Simulation summary

Calculations on Ca$_{2}$HfO$_{4}$ (Pbam) with r2SCAN meta-GGA yield a magnetic moment of 0.0 μ_B/atom.

Calculations on BaPtBr$_{4}$ (I4/mcm) with HSE06 hybrid DFT yield a calculated bandgap energy of 2.4 eV.

With r2SCAN+rVV10, we obtain for GdBiS$_{3}$ (R3c) a formation energy from the elements of -1.4 eV atom⁻¹.

With r2SCAN+rVV10, we obtain for SbTeI (F$\bar{4}$3m) an electron density-of-states effective mass of 1.37 m_0, an effective electron mass m$_{n}$* in the direction of lowest mass of 0.40 m_0, a heaviest principal electron mass of 0.40 m_0, an energy separation to the next conduction band at the CBM of 0.67 eV, a valence-band DOS effective mass of 12.24 m_0 and a hole effective mass in the lightest direction of 2.28 m_0.

With r2SCAN meta-GGA, we obtain for SrAlHO$_{2}$ (Pmma) an average volume per atom of 11 A^3/atom.

With r2SCAN meta-GGA, we obtain for TiNb$_{2}$ (P$\bar{3}$m1) an average volume per atom of 18 A^3/atom.

With HSE06 hybrid DFT, we obtain for (NF$_{3}$)(BrF$_{5}$) (Cmc2$_{1}$) a calculated E$_{g}$^dir of 5.58 eV.

Calculations on rutile PdO$_{2}$ with r2SCAN meta-GGA yield a solar absorption efficiency of a flat surface of 63 % and a visible light transmission (VLT) at 200 nm film thickness of 2 %.

Calculations on Tl$_{2}$ThSnTe$_{4}$ (P2/c) with HSE06 hybrid DFT yield a calculated bandgap energy of 1.4 eV.

With r2SCAN+rVV10, we obtain for BaMnSn (P4/nmm) a mass per unit volume of 5.63 g/cm³, a cohesive energy (E$_{coh}$) of 3.60 eV atom⁻¹ and a density of states at the Fermi level of 0.085 per eV per atom.

With r2SCAN+D4, we obtain for HgU$_{2}$O$_{7}$ (R3m) a formation energy from the elements of -2.7 eV atom⁻¹.

With r2SCAN+rVV10, we obtain for KBr$_{4}$Cl (Cmcm) a formation energy from the elements of -0.7 eV atom⁻¹.

Calculations on LaRhSiH (P4/nmm) with isotropic Eliashberg theory in PBEsol yield a superconducting critical temperature T$_{c}$ from the isotropic Eliashberg equations of 0.3 K.

Calculations on (H$_{3}$O)LiSO$_{4}$ (P1) with r2SCAN meta-GGA yield an average volume per atom of 10 A^3/atom.

With r2SCAN meta-GGA, we obtain for Mg$_{2}$Ga (P$\bar{6}$2m) a mass per unit volume of 3.32 g/cm³, a formation energy ΔE$_{cp}$ relative to the most competing phases of -4 meV per atom, a cohesive energy (E$_{coh}$) of 2.24 eV atom⁻¹ and a density of states at the Fermi level of 0.30 per eV per atom. Measurements on Mg2Ga (P-62c) find a density of 3.25 g/cm³ (single crystal, X-ray density).

With r2SCAN meta-GGA, we obtain for Li$_{4}$MoPdSi$_{2}$ (R3m) a formation energy from the elements of -0.3 eV atom⁻¹.

With an independent-particle absorption spectrum (r2SCAN+rVV10, shifted to HSE06's gap), we obtain for CaInBrCl$_{2}$ (Cmcm) an optical birefringence at 589 nm of 0.074, an index of refraction at 589 nm of 2.05 and a calculated blueshift of the optical absorption onset from the electronic band gap of 0.09 eV.

Calculations on Ba$_{6}$HgSn$_{3}$Ta$_{2}$O$_{18}$ (I4/m) with r2SCAN meta-GGA yield an average volume per atom of 15 A^3/atom.

Calculations on CsCl-type NaCl with r2SCAN meta-GGA yield an average volume per atom of 21 A^3/atom. Experimentally, NaCl (Fm-3m) has a volume of 21.99 Å³/atom (293 K, diffraction).

Calculations on LiCrS$_{2}$ (I4$_{1}$/amd) with r2SCAN+rVV10 yield an electron density-of-states effective mass of 0.97 m_0, an effective electron mass m$_{n}$* in the direction of lowest mass of 0.27 m_0, a heaviest principal electron mass of 15.7 m_0, an energy separation to the next conduction band at the CBM of 0.31 eV, a valence-band DOS effective mass of 1.91 m_0 and a hole effective mass in the lightest direction of 0.63 m_0.

Calculations on BiScBr6 (R-3) with r2SCAN+rVV10, averaged at 300 K yield a direction-averaged hole mass of 2.33 m_0.

Calculations on M-Nb$_{2}$O$_{5}$ with r2SCAN meta-GGA (remark: without LO-TO splitting) yield a highest Γ-point phonon frequency of 1017 cm-1. As measured, Nb2O5 (H, P2/m) has a highest zone-centre phonon of 995 cm⁻¹ (298 K).

With r2SCAN meta-GGA, we obtain for BaSrH$_{2}$I$_{2}$ (P4mm) a formation energy from the elements of -1.4 eV atom⁻¹.

With r2SCAN meta-GGA, we obtain for Nb$_{2}$BS MAX phase a mass per unit volume of 6.68 g/cm³, a formation energy ΔE$_{cp}$ relative to the most competing phases of -12 meV per atom, a cohesive energy (E$_{coh}$) of 6.52 eV atom⁻¹ and a density of states at the Fermi level of 0.32 per eV per atom.

With r2SCAN+rVV10, we obtain for BaBi2Po7 (R-3m) a magnetic moment of 0.0 μ_B/atom.

Calculations on BaMgSbAs (I4/mmm) with r2SCAN+rVV10 yield an average volume per atom of 29 A^3/atom.

With r2SCAN meta-GGA, we obtain for Li$_{3}$BrCl$_{2}$ (P$\bar{3}$m1) a formation energy from the elements of -2.0 eV atom⁻¹.

With HSE06+D3, we obtain for Li$_{2}$C$_{2}$O$_{4}$ (P2$_{1}$/c) a magnetic moment of 0.0 μ_B/atom.

With HSE06 hybrid DFT, we obtain for Ba$_{2}$OsH$_{6}$ (Fm$\bar{3}$m) a calculated E$_{g}$^dir of 3.41 eV.

Calculations on Cd$_{4}$AsSe$_{2}$Cl (Pm) with r2SCAN+rVV10 yield an electron density-of-states effective mass of 0.09 m_0, an effective electron mass m$_{n}$* in the direction of lowest mass of 0.08 m_0, a heaviest principal electron mass of 0.14 m_0, an energy separation to the next conduction band at the CBM of 1.61 eV, a valence-band DOS effective mass of 1.09 m_0 and a hole effective mass in the lightest direction of 0.19 m_0.

Calculations on LaIrC (P4/mmm) with r2SCAN+rVV10 yield a transport spin polarization (negative if minority spins dominate) of 0.0 %, a v$_{F}$ (rms) of 8.35 10⁵ m/s, a minimum plasma frequency over all directions of 3.42 eV, a ρλ figure of merit of 12.0 10⁻¹⁶ Ω m², a resistivity times electron mean free path along the axis where the product is smallest of 5.4 10⁻¹⁶ Ω m² and a ρλ along the worst axis of 30.2 10⁻¹⁶ Ω m².

With DFT (PBEsol), we obtain for CoRuAl$_{2}$ (Fm$\bar{3}$m) a logarithmic average phonon frequency ω$_{log}$ of 23.5 meV and a λ⟨ω²⟩ of 122 meV².